Calculations on AgTi₅ (space group P6̄m2) with PET-MAD-S 1.6 (machine-learned potential) yield a wavenumber of the lowest-lying optical phonon at the Brillouin zone centre (negative if imaginary) of 42.10 cm-1. With MACE-MPA-0 (machine-learned potential), we obtain for CsPtO6I (space group P312) a wavenumber of the lowest-lying optical phonon at the Brillouin zone centre (negative if imaginary) of 24.03 cm-1. With r²SCAN, we obtain for MgCd2HgS4 (space group I-42m) (+0.5% biaxial strain in the (001) plane) a wavenumber of the lowest-lying optical phonon at the Brillouin zone centre (negative if imaginary) of 42.43 cm-1, a mean electronic dielectric constant ε_∞ of 5.498 and an isotropically averaged refractive index n(λ → ∞) of 2.345. Calculations on Pb₂GeSn (space group P3m1) (-2.4% (0001) biaxial strain) with GGA-PBEsol yield a wavenumber of the lowest-lying optical phonon at the Brillouin zone centre (negative if imaginary) of 17.81 cm-1. With PET-OMat-S+D3(BJ) (machine-learned potential), we obtain for HfGe₂Si₃N₈ (space group R3̄m) a wavenumber of the lowest-lying optical phonon at the Brillouin zone centre (negative if imaginary) of 100.5 cm-1, a κ_l,avg (300 K) of 10.64 W/m-K, a κ_ph(300 K) perpendicular to the c axis of 8.030 W/m-K, a c-axis lattice thermal conductivity at 300 K of 15.86 W/m-K and an average κ_L at 300 K (isotopically pure) of 10.86 W/m-K. With r²SCAN+D3(BJ), we obtain for Sc4SSe3Te2 (space group R3m) a wavenumber of the lowest-lying optical phonon at the Brillouin zone centre (negative if imaginary) of 18.14 cm-1. Calculations on half-Heusler HfIrSb with PET-OMAD-S (machine-learned potential) yield a wavenumber of the lowest-lying optical phonon at the Brillouin zone centre (negative if imaginary) of 155.1 cm-1. Calculations on Cr₈Al₃B (space group P422) with HSE yield a wavenumber of the lowest-lying optical phonon at the Brillouin zone centre (negative if imaginary) of -78.50 cm-1. Calculations on KY₂F₇ (space group Cmmm) with GGA-PBEsol yield a wavenumber of the lowest-lying optical phonon at the Brillouin zone centre (negative if imaginary) of -28.94 cm-1, a mean electronic dielectric constant ε_∞ of 2.172 and an isotropically averaged refractive index n(λ → ∞) of 1.474. Calculations on BaLa₂TiO₆ (space group R3) with GGA-PBEsol yield a wavenumber of the lowest-lying optical phonon at the Brillouin zone centre (negative if imaginary) of 79.73 cm-1, a mean electronic dielectric constant ε_∞ of 4.913, an isotropically averaged refractive index n(λ → ∞) of 2.216 and a birefringence (n_e − n_o) of -0.098. Calculations on Ta₂Sn (space group P6₃/mmc) with HSEsol+SOC yield a wavenumber of the lowest-lying optical phonon at the Brillouin zone centre (negative if imaginary) of -96.79 cm-1. With LDA, we obtain for AgIn₃As₂Se₂ (space group P4̄m2) a wavenumber of the lowest-lying optical phonon at the Brillouin zone centre (negative if imaginary) of 29.98 cm-1. With PET-OMat-S (machine-learned potential), we obtain for Na₂Ca₂PAs (space group P4mm) a wavenumber of the lowest-lying optical phonon at the Brillouin zone centre (negative if imaginary) of -57.14 cm-1. Calculations on BaSi₆N₈O (space group Imm2) with r²SCAN yield a wavenumber of the lowest-lying optical phonon at the Brillouin zone centre (negative if imaginary) of 76.09 cm-1, a mean electronic dielectric constant ε_∞ of 3.973 and an isotropically averaged refractive index n(λ → ∞) of 1.993. Calculations on Be₂Cd₃Se₅ (space group R3m) (cell parameters taken from Be₂Zn₃Se₅) with MACE-MPA-0 (machine-learned potential) yield a wavenumber of the lowest-lying optical phonon at the Brillouin zone centre (negative if imaginary) of -26.40 cm-1. With r²SCAN, we obtain for TaZr₂ (space group P6/mmm) a wavenumber of the lowest-lying optical phonon at the Brillouin zone centre (negative if imaginary) of 72.75 cm-1. Calculations on Si4GeC3 (space group P-43m) (+1.6% biaxial strain in the (001) plane, other dimensions held) with GGA-PBEsol yield a wavenumber of the lowest-lying optical phonon at the Brillouin zone centre (negative if imaginary) of 197.9 cm-1. With GGA-PBEsol, we obtain for SnO₂ (space group C2/m) a wavenumber of the lowest-lying optical phonon at the Brillouin zone centre (negative if imaginary) of 113.7 cm-1, a mean electronic dielectric constant ε_∞ of 4.067 and an isotropically averaged refractive index n(λ → ∞) of 2.017. Experimentally, SnO2 (P42/mnm) has a refractive index of 2 (mean index). Experimentally, SnO2 (rutile, P42/mnm) has an electronic permittivity of 3.92 (low temperature). With GGA-PBEsol, we obtain for NiAu7 (space group Fm-3m) a wavenumber of the lowest-lying optical phonon at the Brillouin zone centre (negative if imaginary) of 39.85 cm-1, a λ_ep of 0.165 and an electronic mean free path at T = 300 K of 24.78 nm. With PET-OMat-S+D3(BJ) (machine-learned potential), we obtain for AuS₂Cl (space group C222₁) a wavenumber of the lowest-lying optical phonon at the Brillouin zone centre (negative if imaginary) of 52.73 cm-1. With GGA-PBEsol, we obtain for BaPtBiO₆ (space group P312) (-0.5% uniaxial deformation along [112̄0]) a wavenumber of the lowest-lying optical phonon at the Brillouin zone centre (negative if imaginary) of 89.19 cm-1. Calculations on 15R-SiC (external pressure of 15 GPa) with GGA-PBEsol yield a wavenumber of the lowest-lying optical phonon at the Brillouin zone centre (negative if imaginary) of 161.1 cm-1, a mean electronic dielectric constant ε_∞ of 7.049, an isotropically averaged refractive index n(λ → ∞) of 2.655 and a birefringence (n_e − n_o) of 0.054. When SiC (15-layer polytype, R3m) is measured, the size of the birefringence is 0.0474 (doped, at 584 nm, interference fringes in a prism). When SiC (15R, R3m) at ambient pressure is measured, the electronic permittivity is 6.52 (in the basal plane, 300 K) and the refractive index is 2.65 (in the basal plane). Calculations on NbFePtPd (space group I-4m2) with PET-OMat-S (machine-learned potential) yield a wavenumber of the lowest-lying optical phonon at the Brillouin zone centre (negative if imaginary) of 134.5 cm-1. With GGA-PBEsol, we obtain for LaYO₂ (space group R3̄m) a wavenumber of the lowest-lying optical phonon at the Brillouin zone centre (negative if imaginary) of 93.80 cm-1. With GGA-PBEsol, we obtain for YLuHgO2 (space group I4mm) (on the lattice of YLuAgO2) a wavenumber of the lowest-lying optical phonon at the Brillouin zone centre (negative if imaginary) of 69.07 cm-1. Calculations on ScAsO₃ (space group R3m) (cell parameters taken from YAsO₃) with GGA-PBEsol yield a wavenumber of the lowest-lying optical phonon at the Brillouin zone centre (negative if imaginary) of 149.5 cm-1, a mean electronic dielectric constant ε_∞ of 3.936, an isotropically averaged refractive index n(λ → ∞) of 1.984 and a birefringence (n_e − n_o) of -0.194. Calculations on L12 Pt3In (space group Pm-3m) (+2.25% uniaxial strain along [111], other dimensions held) with PET-OMAD-S (machine-learned potential) yield a wavenumber of the lowest-lying optical phonon at the Brillouin zone centre (negative if imaginary) of 97.68 cm-1. With GGA-PBEsol, we obtain for SrGaN (space group P4/nmm) (-3% uniaxial deformation along [100]) a wavenumber of the lowest-lying optical phonon at the Brillouin zone centre (negative if imaginary) of 65.41 cm-1. Calculations on ZnIn₂S₂Se₂ (space group P1) (external pressure of 2 GPa) with GGA-PBEsol yield a wavenumber of the lowest-lying optical phonon at the Brillouin zone centre (negative if imaginary) of 70.88 cm-1. Calculations on LiSr₂AgO₄ (space group P4/mmm) (+3% uniaxial deformation along [001]) with AM05 yield a wavenumber of the lowest-lying optical phonon at the Brillouin zone centre (negative if imaginary) of 92.15 cm-1. Calculations on Hf2ZrCN2 (space group I4mm) with GGA-PBEsol yield a wavenumber of the lowest-lying optical phonon at the Brillouin zone centre (negative if imaginary) of 135.9 cm-1, a phonon-limited basal-plane resistivity at 300 K of 10.50 uOhm cm, a ρ_c (phonon-limited, 300 K) of 16.37 uOhm cm, a λ_ep of 0.456 and an electronic mean free path at T = 300 K of 9.130 nm. With HSE, we obtain for In₃GaAl₂N₆ (space group P3m1) (+2.4% (0001) biaxial strain) a wavenumber of the lowest-lying optical phonon at the Brillouin zone centre (negative if imaginary) of 60.02 cm-1.